First-principles data

CGe3 (P3m1, #156), -1.6% biaxial strain in the (0001) plane by r2SCAN meta-GGA -> density of states within about 0.2 eV of the Fermi level 0.154 states/eV per atom, energy relative to the unstrained cell 6.355 meV/atom, mean in-plane stress, positive in tension -3.589 GPa
HfMn2 (P6_3/mmc, #194) by DFT (PBEsol) (remark: doubtful: it includes the strain energy of another functional's geometry) -> energy of formation -0.30 eV/atom; vs measured: formation enthalpy -60.9 kJ/mol (powder, high-temperature direct synthesis calorimetry)
BiOSeTl (P4/mmm, #123) by SevenNet-l3i5 (machine-learned potential) -> shear modulus (Hill average) 19.91 GPa, Young's modulus (Hill average) 54.60 GPa, elastic constant C11 92.96 GPa, elastic constant C12 78.19 GPa, elastic constant C13 40.34 GPa, elastic constant C33 131.1 GPa
LuMnRh2 (Fm-3m, #225) by PET-OMat-S (machine-learned potential) -> longitudinal speed of sound in a polycrystal 4.368 km/s, transverse speed of sound in a polycrystal 2.293 km/s, elastic Debye temperature 301.2 K
NbW (Cmmm, #65), at 6 GPa by DFT (PBE) (remark: without LO-TO splitting) -> top optical phonon 238 cm-1
Ni2Cu3 (C2/m), -1% biaxial strain in the (001) plane by MACE-MPA-0 (machine-learned potential) -> energy relative to the unstrained cell 1.572 meV/atom, mean in-plane stress, positive in tension -2.244 GPa
As2GaIn (P3m1, #156) by GFN1-xTB (tight binding) -> lowest optical phonon at the zone centre (negative if imaginary) 11.74 cm⁻¹
B2InSb3 (P3m1, #156) by DFT (PBE) -> density of states within about 0.2 eV of the Fermi level 0.367 states/eV per atom
cubic NaO3Ta, +1.5% shear strain between [110] and [001] by PBE0@PBE -> calculated band gap 4.78 eV; vs measured: unstrained NaO3Ta (orthorhombic, Pnma): band gap 4.1 eV (direct)
K3O2Pt (P4_2/mnm, #136) by MACE-MPA-0 (machine-learned potential) -> volume 22.9 Å³/atom
GaIn2N4Y (Pmm2, #25) by DFT (PBE) -> density 7.199 g/cm³, mean distance to the nearest neighbour 2.281 Å, lattice constant a 3.303 Å, lattice constant b 4.739 Å, lattice constant c 6.547 Å, mean distance from the Ga site to its 6 nearest neighbours 2.279 Å
Ge4SiSn3 (Cm, #8), -2.25% uniaxial strain along [010] by DFT (PBEsol) -> density of states within about 0.2 eV of the Fermi level 0.129 states/eV per atom, energy relative to the unstrained cell 3.162 meV/atom, uniaxial stress, positive in tension -1.592 GPa